GGA-PBE gives ordered Al<sub>0.5</sub>Ga<sub>0.5</sub>N in P3m1, no. 156 a formation enthalpy of -0.9 eV/atom.
MACE-MPA-0 (machine-learned potential) gives Hf3 O8 Sn1 in Amm2, no. 38 a formation enthalpy of -3.2 eV/atom.
GGA-PBEsol predicts that Al1 Cu1 Mn2 in Pmmm, no. 47 (strained +2.25% in shear between [010] and [100]) has a net spin moment of 1.4 μB/atom.
GGA-PBE predicts that a nanosheet of ordered W<sub>0.5</sub>Mo<sub>0.5</sub>O<sub>3</sub> (uniaxially strained by +1.5% along a shortest lattice vector) (remark: doubtful) has an IP of 8.1 eV.
GGA-PBE gives ordered Rb<sub>0.5</sub>K<sub>0.5</sub>MgF<sub>3</sub> in P4/mmm, no. 123 a computed lowest direct bandgap of 7.005 eV.
GGA-PBE gives K4 O6 Sb1 Ta1 in P3, no. 143 (remark: doubtful) a directional harmonic mean hole mass ⟨1/m<sub>h</sub>*⟩⁻¹ of 6.712 m₀.
GGA-PBEsol gives Hf1 O4 Sn1 in P2<sub>1</sub>/c, no. 14 a minimum Sn–neighbor distance d<sub>min</sub> of 2.058 angstrom.
r²SCAN gives La2 O9 Ti3 Y1 in P4/mmm, no. 123 a formation enthalpy of -3.4 eV/atom.
GGA-PBEsol gives Hf1 Nb1 O4 in P-4m2, no. 115 (+2% [001] uniaxial strain) an a-axis lattice constant of 3.535 angstrom, a lattice constant c of 5.136 angstrom, a theoretical density of 8.678 g cm⁻³, an average nearest-neighbour interatomic distance of 2.039 angstrom, a minimum first-shell distance around Hf of 2.050 angstrom and a distance from hafnium to the furthest atom in its first coordination sphere of 2.050 angstrom.
PET-OMAD-S (machine-learned potential) gives Hf1 Mo1 Si1 in P3m1, no. 156 a frequency of the lowest Γ-point optical mode (negative values denote imaginary frequencies) of 123.6 cm-1.
LDA gives S1 Se5 Ti1 Zr2 in Cm, no. 8 (at 4 GPa) (remark: doubtful) a near-Fermi-level density of states (DOS, window half-width ≈ 0.2 eV) of 0.167 states/eV per atom.
GGA-PBE gives PbRuO2Se in P4/mmm (at 15 GPa) a near-Fermi-level density of states (DOS, window half-width ≈ 0.2 eV) of 0.696 states/eV per atom.
MACE-MPA-0 (machine-learned potential) gives Li2AuNbO4 in P-6m2 a formation enthalpy of -1.6 eV/atom.
HSE06@PBE gives Al1 O3 Y1 in R-3c, no. 167 (-2.4% [0001] uniaxial strain) a computed electronic band gap of 6.9 eV.
GGA-PBE gives C1 Hf1 N2 Nb2 in P3m1, no. 156 ((11-20) plane strained biaxially by +2%) a near-Fermi-level density of states (DOS, window half-width ≈ 0.2 eV) of 0.436 states/eV per atom.
PBE+D3(BJ) predicts that Hg3 S2 Te1 in C2, no. 5 (C2 atomic arrangement with 13% mixed pairs) has a total energy with respect to the C2 configuration with 27% unlike-atom pairs of -3.047 meV per atom.
PBE+D3(BJ) predicts that AuInCl4 in R-3m has a formation enthalpy of -0.6 eV/atom.
LDA predicts that Al2 Mo1 in I4<sub>1</sub>/amd, no. 141 (at 6 GPa) (remark: doubtful: the average over energy may be far from the value at the Fermi level itself, and can even change the other way) has a near-Fermi-level density of states (DOS, window half-width ≈ 0.4 eV) of 0.762 states/eV per atom.
MS2 gives Bi1 Nb1 O6 Sr2 in Pmm2, no. 25 an electron band mass of 1.84 m₀.
PET-OMAD-S+D3(BJ) (machine-learned potential) gives Hf2SnGeO8 in Immm (+0.5% biaxial strain in the (100) plane) a strain energy of 0.621 meV per atom and an average in-plane stress (σ<sub>xx</sub> + σ<sub>yy</sub>)/2 (tensile > 0) of 1.747 GPa.
LDA gives Sb2IrAlO6 in Pmm2 (remark: doubtful: it includes the strain energy of another functional's geometry) a formation enthalpy of -1.5 eV/atom.
SevenNet-0 (machine-learned potential) predicts that BaAg2Se2 in P-3m1 has a formation enthalpy of -0.9 eV/atom.
MACE-MPA-0 (machine-learned potential) gives Mn1 Te2 Zn1 in P-4m2, no. 115 ((001) plane strained biaxially by +1.5%) a volume per atom of 32 Å3/atom.
GGA-PBEsol gives F3 I1 Sn2 in Cmcm, no. 63 a volume per atom of 22 Å3/atom. When it is measured, the volume is 22.97 Å³/atom (diffraction).
PBE0@PBE predicts that a nanosheet of ordered As<sub>2</sub>Se<sub>1.5</sub>S<sub>1.5</sub> (+4% uniaxial strain along the shortest lattice vector, other dimensions fixed) has a computed lowest direct bandgap of 3.631 eV.
MS2 predicts that Fe1 Ni1 in Pm-3m, no. 221 (remark: doubtful: it includes the strain energy of another functional's geometry) has a formation enthalpy of 0.1 eV/atom.
GGA-PBE gives TaSiGe2 in P3m1 a formation enthalpy of 0.6 eV/atom.
r²SCAN predicts that C1 In2 O1 Ti4 in P-3m1, no. 164 has a near-Fermi-level density of states (DOS, window half-width ≈ 0.2 eV) of 0.528 states/eV per atom.
AM05 predicts that Al2 Nb1 O6 Sr1 in I-42m, no. 121 has a near-Fermi-level density of states (DOS, window half-width ≈ 0.2 eV) of 0.496 states/eV per atom.
GGA-PBEsol gives α-Si<sub>3</sub>N<sub>4</sub> ((0001) plane strained biaxially by -1.6%) a strain perpendicular to the (0001) plane of 0.978 %.
GGA-PBE gives Cu1 S2 Sb1 in C2/c, no. 15 an electron band mass of 0.58 m₀.
PBE+U predicts that pre-perovskite PbTiO<sub>3</sub> in I4/m, no. 87 ((001) plane strained biaxially by +2.25%) has a computed lowest direct bandgap of 2.581 eV.